First-principles data

With rVV10, we obtain for Mg3Sn5O8 (space group Pm) a calculated largest E_g near the Fermi energy of 0.989 eV and a calculated ε(lowest unoccupied) − ε(highest occupied) of 0.989 eV.

With M05-2X, we obtain for ZrSiO4 (space group I41/amd) a calculated largest E_g near the Fermi energy of 10.12 eV and a calculated ε(lowest unoccupied) − ε(highest occupied) of 10.12 eV. In the lab, ZrSiO4 (I41/amd) shows a band gap of 6.5 eV (body-centred tetragonal, approximate).

Calculations on Zr substituting for Sn (6-fold site) in Sn3O4 (space group P21/c) (8.33% Zr) with HSE03 yield a calculated largest E_g near the Fermi energy of 2.428 eV and a calculated ε(lowest unoccupied) − ε(highest occupied) of 2.428 eV. In the lab, Sn3O4 (P21/c) shows a band gap of 2.61 eV (nanostructure, diffuse reflectance).

With DFT-PBEsol, we obtain for a neutral S vacancy in MgZn3STe3 (space group Amm2) (32-atom cell) a calculated largest E_g near the Fermi energy of 0.923 eV and a calculated ε(lowest unoccupied) − ε(highest occupied) of 0.923 eV.

Calculations on neutral copper at an interstitial site (Cuᵢ) in CrF₅ (space group #15) (36-atom cell) with DFT-HSE06 (remark: doubtful) yield a calculated largest E_g near the Fermi energy of 0.485 eV.

Calculations on neutral interstitial indium (Inᵢ) in ordered In₀.₅Ga₀.₅P (space group #8) (32-atom cell) with DFT-r2SCAN yield a calculated largest E_g near the Fermi energy of 1.158 eV and a calculated ε(lowest unoccupied) − ε(highest occupied) of 0.000 eV. In experiments on undoped In0.5Ga0.5P (alloy, F-43m), the band gap is 1.9 eV (298 K, direct, random alloy (disordered Ga/In)).

Calculations on a neutral O vacancy (site 3 of 5) in MgHf2O5 (space group Cmc21) (32-atom cell) with HISS yield a calculated largest E_g near the Fermi energy of 3.637 eV and a calculated ε(lowest unoccupied) − ε(highest occupied) of 3.422 eV.

Calculations on a neutral Bi vacancy (6-fold site) in a sheet of Bi2Te3 (30-atom cell) with DFT-HSE06 yield a calculated largest E_g near the Fermi energy of 1.119 eV and a calculated ε(lowest unoccupied) − ε(highest occupied) of 0.000 eV.